{"formula": "TaW4Ru", "sg": "P4mm", "xc": "revTPSS", "computed band gap [eV]": 0.00}
{"formula": "CaHgTi2O6", "sg": "P42/nmc", "case": "gap: G0W0, wavelength: 633, pitch: 285, height: 316", "xc": "r2SCAN with the gap of G0W0@r2SCAN, with independent particles", "refractive index n of the film at 633 nm": 2.47, "k_film(633 nm)": 0.00}
{"formula": "LiC", "sg": "Cmcm", "measured": "LiC (Immm): bulk modulus 39 GPa (powder, synchrotron XRD in a diamond anvil cell)", "xc": "r²SCAN", "B_0 [GPa]": 101}
{"formula": "YPdGa2", "sg": "Cmcm", "xc": "r²SCAN", "atomic volume [Å3/atom]": 18.3}